compound; space group; case; theory; remark; result; expt.
Al₃GdIn; I4mm; -; DFT-r2SCAN; "not the ground state; without LO-TO splitting"; highest phonon wavenumber at q = 0 (without LO–TO splitting) 351 cm^-1; -
BiCl₆MgTl; P312; -2.4% biaxial strain in the (11-20) plane; DFT-HSE06; -; "computed smallest valence-to-conduction band gap at the same k-point 4.528 eV; strain energy 2.396 meV atom⁻¹; direction-averaged in-plane stress σip (positive for tension) -0.501 GPa"; -
Ni₄N (tetranickel nitride); Pm3̄m; +2.4% biaxial strain in the (001) plane; DFT-PBEsol; -; net magnetic moment μ 0.30 μB/atom; -
Sb₂Zn; Pna2₁; -; DFT-PBEsol; -; cell volume per atom 30.5 A^3/atom; -
ordered Ga₀.₆Al₀.₄P₀.₆As₀.₄; R3m; -; MGGAC; -; computed electronic band gap 2.01 eV; -
NaLiBe2P2; P-3m1; on the lattice of NaLiBe2As2; DFT (LDA); -; computed electronic band gap 1.60 eV; -
CaEuSn₄; P2/m; -; LDA (VWN); -; net magnetic moment μ 1.16 μB/atom; -
ordered Ga₀.₅Al₀.₅BP₂; Pm; -2.4% biaxial strain in the (100) plane; DFT (LDA); -; "strain energy 16.25 meV atom⁻¹; direction-averaged in-plane stress σip (positive for tension) -7.274 GPa"; -
Bi₃Cl₄ScSe₄; Cm; -; r2SCAN+D3(BJ); -; "hole effective mass (harmonic mean over directions) 1.633 mₑ; highest Γ-point phonon frequency of the simulation cell 288.2 cm^-1; energy of mixing ΔE_mix (reference states: BiSeCl and ScSeCl, both in space group P63mc) -6.622 meV atom⁻¹"; -
AgAuIn₂; Fm3̄m; -; DFT-PBEsol; without LO-TO splitting; highest phonon wavenumber at q = 0 (without LO–TO splitting) 104 cm^-1; -
V2WNb2; R-3m; -; DFT-r2SCAN; -; "near-Fermi-level density of states (DOS, window half-width ≈ 0.2 eV) 1.254 states/eV per atom; polarization-averaged intraband plasma energy 6.082 eV; intraband plasma frequency ωp (E ∥ ab) 6.139 eV; Drude plasma frequency for light polarized along c 5.968 eV; product of resistivity and electron mean free path, averaged over directions 6.062 10⁻¹⁶ Ω m²; ρ0λ within the basal plane 5.789 10⁻¹⁶ Ω m²"; -
Co₂Cu₂NiPt; P4/mmm; +1% biaxial strain in the (001) plane; DFT-PBEsol; -; cell volume per atom 11.7 A^3/atom; -
ordered BiSbSTe₁.₅Se₀.₅; Cm; -; optB86b-vdW; doubtful: it includes the strain energy of another functional's geometry; formation energy -0.26 eV per atom; -
AgF₆Ti; P1̄; +0.5% biaxial strain in the (001) plane; DFT-HSE06; -; max. atomic spin moment ms 0.711 μB; -
NiGe2; Pnnm; -; SevenNet-0 (machine-learned potential); -; bulk elastic modulus 114 GPa; -
Ge₂PdPtZr₂; P6̄m2; -; DFT-r2SCAN; -; cell volume per atom 17.3 A^3/atom; -
SiO₂ (silicon(IV) oxide); I4̄2d; +2% uniaxial strain along [110]; DFT-r2SCAN; -; average transverse strain 0.021 %; -
Ag (metallic silver); Fm3̄m; -; DFT-r2SCAN; -; "near-Fermi-level density of states (DOS, window half-width ≈ 0.4 eV) 0.256 states/eV per atom; polarization-averaged intraband plasma energy 9.344 eV; product of resistivity and electron mean free path, averaged over directions 8.494 10⁻¹⁶ Ω m²"; plasma energy = 9.01 eV (Drude fit by eye to infrared optical constants)
Mo₂Se₆Ti; C2/m; -; r2SCAN+rVV10; -; lowest zone-centre optic mode frequency (negative when imaginary) 32.55 cm^-1; -
ordered Al₀.₅In₁.₅O₃; R3; -; DD-RSH-CAM; -; computed electronic band gap 4.65 eV; -
Sn4SiGe5; Imm2; -3% biaxial strain in the (010) plane; MACE-MPA-0 (machine-learned potential); -; lowest zone-centre optic mode frequency (negative when imaginary) 34.11 cm^-1; -
hexagonal close-packed aluminium; -; -1.6% uniaxial strain along [0001]; DFT (LDA); doubtful; strain energy 1.630 meV atom⁻¹; -
AsB₅N₃P; Imm2; -; DFT-PBEsol; -; lowest zone-centre optic mode frequency (negative when imaginary) 163.6 cm^-1; -
ordered In₀.₂₅Ga₀.₇₅Sb₀.₅As₀.₅; P3m1; -; DFT-HSE06; -; computed electronic band gap 0.00 eV; -
AuO₂Sc; R3̄m; -; PBEsol+U; -; "C13 121.8 GPa; C33 393.9 GPa; C44 16.33 GPa; VRH Poisson's ratio 0.375; polycrystalline P-wave velocity 5.036 km/s; vt (polycrystal) 2.253 km/s"; -
BaAuSi; P-6m2; -; DFT-r2SCAN; -; "density 7.369 g/cm3; nearest-neighbor distance averaged over all atoms 2.851 angstrom; unit cell dimension a 4.341 angstrom; lattice parameter c 5.004 angstrom; average distance from the Ba site to its 12 nearest neighbors 3.541 angstrom"; -
AlV₆Zn; Pm3̄; -; DFT-HSE06; -; near-Fermi-level density of states (DOS, window half-width ≈ 0.2 eV) 1.171 states/eV per atom; -
YScGa2N4; C2/m; on the lattice of YScIn2N4; DFT-PBEsol; without LO-TO splitting; highest phonon wavenumber at q = 0 (without LO–TO splitting) 556 cm^-1; -
BrH₄INa₂O₂; Pmm2; -; DFT-PBEsol; doubtful; hole effective mass (harmonic mean over directions) 0.988 mₑ; -
Pd₅Sn; C2/m; -1.5% biaxial strain in the (010) plane; DFT-HSE06; -; cell volume per atom 15.4 A^3/atom; -
HgSe₃Zn₂; Cc; -; DFT-HSE06; -; mean bond length at the Zn site for 4-fold coordination 2.477 angstrom; -
GaHfPd; P6̄m2; -; DFT-r2SCAN; -; "near-Fermi-level density of states (DOS, window half-width ≈ 0.2 eV) 0.666 states/eV per atom; polarization-averaged intraband plasma energy 5.512 eV; intraband plasma frequency ωp (E ∥ ab) 4.100 eV; Drude plasma frequency for light polarized along c 7.584 eV; product of resistivity and electron mean free path, averaged over directions 9.494 10⁻¹⁶ Ω m²; ρ0λ within the basal plane 15.96 10⁻¹⁶ Ω m²"; -